Q: What does GFN1-xTB (tight binding) give for GeSi5C6 (P3m1) (fixed SnSi5C6 cell)?
A: The theoretical smallest direct gap is 2.691 eV.

Task: estimate the HSE06@PBE result for Cs2SiCl3I3 (R3m).
Answer: theoretical smallest direct gap 1.929 eV

Q: What does PBE+U+D3(BJ) give for InCu7O4 (R-3m)?
A: The theoretical smallest direct gap is 0.692 eV.

Q: What does PBE give for SnSi4C5 (R3m) (under an applied pressure of 12 GPa)?
A: The theoretical smallest direct gap is 2.552 eV.

Q: What does HSE06@PBE give for GeSi3O8 (P321) (under biaxial strain of -1% in the (0001) plane)?
A: The theoretical smallest direct gap is 6.525 eV.

Q: What does r2SCAN+D3(BJ) give for CdCl2 (R-3m) (+3% shear deformation between [0001] and [1-100])?
A: The theoretical smallest direct gap is 4.255 eV.
As measured, unstrained CdCl2 (R-3m) has a band gap of 6.4 eV (single crystal, near-normal-incidence reflectance).

Q: What does GW (G0W0 from PBE) give for SiGe (Pmma) (-1.6% uniaxial deformation along [001])?
A: The theoretical smallest direct gap is 0.967 eV.

Q: What does PBEsol give for a sheet of PtS2 (on the lattice of PtSe2)?
A: The theoretical smallest direct gap is 1.473 eV.

Q: What does PBEsol0 give for cubic BaF2 (-0.8% uniaxial deformation along [111])?
A: The theoretical smallest direct gap is 9.376 eV.
In experiments on unstrained BaF2 (Fm-3m), the smallest direct gap is 11.0 eV (far-UV reflectance).

Q: What does HSE06 give for Cu3NbSe2S2 (Cmm2) (under biaxial strain of -0.5% in the (001) plane)?
A: The theoretical smallest direct gap is 2.893 eV.

Task: estimate the GW (G0W0 from PBE) result for tetragonal perovskite KNbO3 (under biaxial strain of +0.75% in the (001) plane).
Answer: theoretical smallest direct gap 3.437 eV

Task: estimate the GLLB-SC result for a two-dimensional (2D) nanosheet of Sn2SeTe (remark: doubtful: the k-points may have missed a band edge, or a crossing of bands).
Answer: theoretical smallest direct gap 1.511 eV